First-principles data

| formula | symmetry | measured | method | remark | result |
|---|---|---|---|---|---|
| rubidium oxide (Rb<sub>2</sub>O) | #62 | - | DFT (r2SCAN) | - | calculated smallest direct band-gap energy E<sub>g</sub>,dir 2.49 eV |
| potassium mercury sulfide K<sub>2</sub>Hg<sub>3</sub>S<sub>4</sub> | #72 | - | DFT (r2SCAN) | the crystal is unstable | exothermicity of the O<sub>2</sub> uptake reaction 4.79 eV per molecule |
| magnesium nickel phosphide MgNiP | #216 | - | DFT (r2SCAN) | - | net magnetic moment μ 0.00 Bohr magnetons per atom |
| NaCaAs | F-43m | - | hybrid DFT (HSE06) | - | calculated electronic band gap 2.28 eV |
| rubidium thallium fluoride Rb<sub>3</sub>TlF<sub>6</sub> | #14 | - | hybrid DFT (HSE06) | - | calculated electronic band gap 5.74 eV |
| ordered CuI<sub>0.25</sub>Br<sub>0.75</sub> | #215 | - | r²SCAN+rVV10 | - | compression modulus 51 GPa |
| barium manganese iron oxide Ba<sub>3</sub>Mn<sub>2</sub>Fe<sub>2</sub>O<sub>8</sub> | #1 | - | a learned potential, which relaxed it where DFT didn't | - | relaxed volume (MLIP only) 15.64 Å3/atom; formation energy of the structure optimised solely with a machine-learnt potential -2.305 eV/atom; energy above hull after MLIP-only relaxation 56 meV atom⁻¹ |
| WGdC2 | Pnma | - | DFT (r2SCAN) | - | maximum on-site magnetic moment 6.92 μ_B; spontaneous magnetization 0.00 T; absolute spin polarisation at the Fermi level 0.0 %; ferromagnetic stabilization energy relative to the lowest competing magnetic order -7 meV per magnetic atom |
| CrCa<sub>2</sub>SbO<sub>6</sub> | #11 | - | PBEsol+DMFT at 600 K | - | relative DMFT spectral weight of the magnetic ions at the poorer gap edge (taken as 0 for no gap or a gap set by a wide band) 45 %; mean persistent Cr moment (DMFT) 2.9 μ_B |
| Ta-V-Be compound Ta<sub>2</sub>V<sub>3</sub>Be | #194 | - | DFT (r2SCAN) | - | ρ<sub>calc</sub> 10.28 g/cc; energy relative to competing phases 105 meV atom⁻¹; cohesive energy 5.68 eV/atom; electronic DOS g(E<sub>F</sub>) 1.11 per eV per atom |
| Sc-Ni-Al compound ScNiAl | #63 | - | DFT (PBE) | - | average volume per atom 15.7 Å3/atom |
| potassium mercury arsenide KHgAs | #194 | volume 29.24 Å³/atom (diffraction) | r²SCAN+rVV10 | - | average volume per atom 29.0 Å3/atom |